Computed values

* CaIn₂S₄ (calcium indium sulfide) in Cccm, orthorhombic, Mg_In defect: r²SCAN with HSE06 band edges (remark: further charges may be stable) (0/-1) level relative to the valence band maximum 0.62 eV, (0/-1) level's depth below the conduction band minimum 2.49 eV
* Ta₂V₀.₆₆₇Mg₀.₃₃₃O₆ in P4₂/mnm, tetragonal, random mixed crystal: r²SCAN+U average magnitude of the local V spin moment (atomic spheres) 2.14 μB
* GaN (gallium nitride), In_Ga–Si_Ga complex: r²SCAN lowest total energy found for defects 4.5 Å apart minus that of the nearest pair in the +1 charge state 0.10 eV
* CaV₂O₄ in Fddd, orthorhombic, (001) surface, outermost layer a half layer of Ca, subsurface 2 O: r²SCAN+U occupied surface-state energy relative to the VBM 0.20 eV, mean of the two principal surface stresses (tension positive) -0.9 N/m
* GaAl₂N₃ in Cc, monoclinic, Fe_Ga defect: r²SCAN with HSE06 band edges PL FWHM (300 K, hole capture, initial charge -1) 0.52 eV
* Ca₅Si₂N₆ in C2/m, monoclinic, C_N defect, crystallographic site 4i, (x, y, z) = (0.36, 0, 0.07): r²SCAN with HSE06 band edges PL FWHM (300 K, electron capture, initial charge 0) 0.58 eV
* orthorhombic-I HfO2 in Pbca: r²SCAN cell volume per atom 11.1 Å^3/atom; vs experiment: volume = 11.04 Å³/atom (diffraction)
* AgHfO(PO₄) in C2/c, monoclinic, (11-1) surface, outermost layer O, subsurface Hf, from the bulk band edges: HSE06 ionization energy 7.60 eV
* AgGaS₀.₇₅Te₁.₂₅ in I-42d, tetragonal, random mixed crystal: r²SCAN+rVV10 E_mix 31.4 meV atom⁻¹, regular-solution interaction parameter 0.268 eV per shared site, calculated density 5.67 g cm⁻³, excess volume relative to Vegard's law -0.4 %
* ICl3 in P21/c: r²SCAN+rVV10 with HSE06 band edges (remark: only lower bounds) p-type limit of E_F − E_V 0.10 eV
* ZnO (zinc oxide), N_O–V_Zn complex: PBE0 (remark: N_O–v_Zn(+3) can rearrange into a lower defect; N_O–v_Zn can rearrange into a lower defect; the host may rearrange around N_O(+3)) pair binding energy (positive if bound) for (N_O-V_Zn)⁺³ from N_O⁺³ + V_Zn⁰ 5.27 eV
* HgCd₃S₄ in P-43m, cubic, N_S defect, growth conditions most conducive to defect formation: r²SCAN+rVV10 with HSE06 band edges (remark: further charges may be stable) defect formation energy ΔH_D,q (q = +3, E_F = E_V) 3.44 eV, defect formation energy ΔH_D,q (q = +2, E_F = E_V) 3.60 eV, defect formation energy ΔH_D,q (q = +1, E_F = E_V) 4.11 eV, defect formation energy ΔH_D,q (q = 0, E_F = E_V) 4.45 eV, defect formation energy ΔH_D,q (q = -1, E_F = E_V) 4.87 eV
* BPS4 in I222, (010) surface, ending in 2 S over BP, from the bulk band edges: HSE06 E_vac − E_CBM 3.49 eV
* GeSiS3 in P21/c, interstitial Si: r²SCAN+rVV10 with HSE06 band edges (-1/-2) level relative to the valence band maximum 2.55 eV, (-1/-2) level's depth below the conduction band minimum 0.35 eV
* Zn₃BeTe₄ in I-42m, tetragonal, Zn_Te defect: HSE06 (+2/+1) level relative to the valence band maximum 0.78 eV, (+2/+1) level's depth below the conduction band minimum 2.00 eV, (+1/0) level relative to the valence band maximum 1.04 eV, (+1/0) level's depth below the conduction band minimum 1.74 eV, (0/-1) level relative to the valence band maximum 1.60 eV, (0/-1) level's depth below the conduction band minimum 1.18 eV
* alpha-barium pentafluoroaluminate, neutral V_F defect, 4a position, fractional coordinates 0.11, 0.65, 0.33, fluorine-rich environment: r²SCAN formation energy before geometry optimization 6.99 eV, ΔM_tot 1 μB
* cubic Y2O3 in Ia-3, Zn on Y's site, site 24d at 0.28 0 0.25, in the growth that favours it most: r²SCAN with HSE06 band edges formation energy ΔE_f with the Fermi level at the center of the bandgap 1.13 eV
* BaCu₂P₄ in Fddd, orthorhombic, (001) surface, outermost layer a half layer of Ba, subsurface 2 P: r²SCAN surface energy γ 0.84 J/m2
* Ca₂Sb₂O₂Se₃ in C2/m, monoclinic, (100) surface, outermost layer a half layer of Se, subsurface Ca, from the bulk band edges: r²SCAN E_vac − E_CBM 3.68 eV
* BaTiV₂O₈ in P-3m1, trigonal, (10-12) surface, outermost layer O, subsurface O, from the bulk band edges: HSE06 ionization energy 8.40 eV
* CuBS2 in I-42d, P on S's site: r²SCAN with HSE06 band edges zero-phonon line (ZPL) for electron capture at q = 0 1.61 eV, lattice relaxation energy for electron capture by the 0 charge state 0.09 eV, free-to-bound emission peak (radiative electron capture, initial q = 0) 1.52 eV, PL FWHM (300 K, electron capture, initial charge 0) 0.16 eV
* Cu2AuPSe4 in I-42m, (001) surface, ending in half a plane of Cu over 2 Se: r²SCAN mean of the two principal surface stresses (tension positive) 0.2 N/m
* Cu₄Zr₇S₁₆ in R3m, rhombohedral, Cuᵢ defect, growth conditions most conducive to defect formation: r²SCAN with HSE06 band edges (remark: Its formation energy is below zero at every Fermi level, so either the crystal takes up this defect in bulk, or a competing phase that would limit it isn't listed) defect formation energy ΔH_D,q (q = +1, E_F = E_V) -1.35 eV, defect formation energy ΔH_D,q (q = 0, E_F = E_V) -0.27 eV
* Ag2TeSe3 in Cc, (13-2) surface, ending in Ag2TeSe3 over Ag2TeSe3: r²SCAN+rVV10 average surface formation energy 0.47 J/m2, average tensile surface stress (τ_11 + τ_22)/2 0.9 N/m